r²SCAN+rVV10 run on triclinic ScTeSe (P-1, no. 2) finished: shear modulus G = 27 GPa, elastic modulus = 70 GPa
DFT-r2SCAN run on rhombohedral ScU4N5 (R-3m, no. 166) finished: shear modulus G = 101 GPa, elastic modulus = 258 GPa
DFT-r2SCAN run on hexagonal Sm3WO6(BO3) (P63, no. 173) finished: shear modulus G = 64 GPa, elastic modulus = 165 GPa
DFT-r2SCAN run on monoclinic CuBeGaSe3 (Cc, no. 9) finished: shear modulus G = 38 GPa, elastic modulus = 98 GPa
DFT-r2SCAN run on rhombohedral ScAl3 (R-3m, no. 166) finished: shear modulus G = 69 GPa, elastic modulus = 165 GPa; vs experimental value: ScAl3 (L1_2, Pm-3m): Young's modulus 166 GPa (298 K); ScAl3 (Pm-3m): shear modulus 68 GPa
DFT-r2SCAN run on rhombohedral BiAuO2 (R-3m, no. 166) finished: shear modulus G = 16 GPa, elastic modulus = 45 GPa
r²SCAN+rVV10 run on LiSn4Te5 (C2/m) finished: shear modulus G = 22 GPa, elastic modulus = 56 GPa
DFT-r2SCAN run on orthorhombic PrAgAl (Imm2, no. 44) finished: shear modulus G = 30 GPa, elastic modulus = 79 GPa
DFT-r2SCAN run on tetragonal Eu2VO4 (I4/mmm, no. 139) finished: shear modulus G = 83 GPa, elastic modulus = 212 GPa
DFT-PBEsol run on rhombohedral NaNiAsO4 (R-3, no. 148) finished: shear modulus G = 34 GPa, elastic modulus = 89 GPa
DFT-r2SCAN run on cubic Sc4Pd3In (Im-3m, no. 229) finished: shear modulus G = 39 GPa, elastic modulus = 104 GPa
DFT-r2SCAN run on orthorhombic ScHf2Sn (Cmcm, no. 63) finished: shear modulus G = 51 GPa, elastic modulus = 130 GPa
DFT-r2SCAN run on CsCl-type GdCd (Pm-3m, no. 221) finished: shear modulus G = 25 GPa, elastic modulus = 66 GPa
DFT-r2SCAN run on L12 ScGa3 finished: shear modulus G = 42 GPa, elastic modulus = 108 GPa
r²SCAN+D4 run on rhombohedral ordered Bi2Te1.5S1.5 (R3m, no. 160) finished: shear modulus G = 18 GPa, elastic modulus = 45 GPa
r²SCAN+rVV10 run on ScAlB4 (P6/mmm) finished: shear modulus G = 103 GPa, elastic modulus = 264 GPa